{"compound": "SnBiAgS₃", "space_group": "Pmn2₁", "method": "HSE06 with spin-orbit coupling", "HSE06 band gap including spin-orbit coupling [eV]": 1.02, "HSE06 spin splitting at the valence band maximum [meV]": 5, "HSE06 valence-band-edge Rashba constant [eV Å]": 0.14, "proportion of spin along one axis at the top of the valence band (HSE06 functional) [%]": 90, "overall proportion of VBM spin polarization along one axis from HSE06 [%]": 90, "HSE06 spin-splitting energy ΔE at the CBM [meV]": 201}
{"compound": "GaAlO3", "space_group": "R32", "method": "DFT-r2SCAN", "conduction-band effective mass [mₑ]": 0.35}
{"compound": "SnBa₃O", "space_group": "P6₃/m", "method": "PBEsol, quasi-harmonic to first order", "average linear thermal expansion coefficient at 300 K (PBEsol) [ppm/K]": 14.8, "PBEsol mean coefficient of linear thermal expansion (CLTE) between 300 and 1000 K [ppm/K]": 15.0, "Grüneisen γ (PBEsol, 300 K)": 0.99, "(∂P/∂T)_V at 300 K from PBEsol [MPa/K]": 1.26}
{"compound": "ZnY₂N₂S", "space_group": "R-3m", "method": "DFT-r2SCAN", "energy relative to the most stable decomposition products [meV/atom]": 26}
{"compound": "sodium antimony disulfide", "space_group": "R-3m", "method": "DFT-PBEsol", "high-frequency relative permittivity": 9.78, "minimum optical phonon frequency at q = 0 [cm-1]": 76, "frequency of the highest optical mode at the Γ point (LO–TO splitting included) [cm-1]": 281, "mean wavenumber of the polar vibrational modes [cm-1]": 81}
{"compound": "CaSbO₂I", "space_group": "I4mm", "method": "at 0 K, r²SCAN+rVV10", "largest linear electro-optic coefficient at constant strain [pm/V]": 12.82, "largest n³r at constant strain [pm/V]": 147.3, "clamped n³r/ε in the optimal direction (ε parallel to the applied field) [pm/V]": 8.82}
{"compound": "TcMnTl₂Cl₆", "space_group": "C2/m", "method": "r²SCAN+rVV10", "mass density [g/cm^3]": 5.44, "energy relative to the most stable decomposition products [meV/atom]": 191, "atomisation energy per atom [eV/atom]": 3.40}
{"compound": "double perovskite CrCa₂SbO₆", "expt.": "saturation moment per atom = 0.236 μB (powder, 5 K, magnetometry)", "method": "r²SCAN+U", "magnetization M [μB per atom]": 0.30}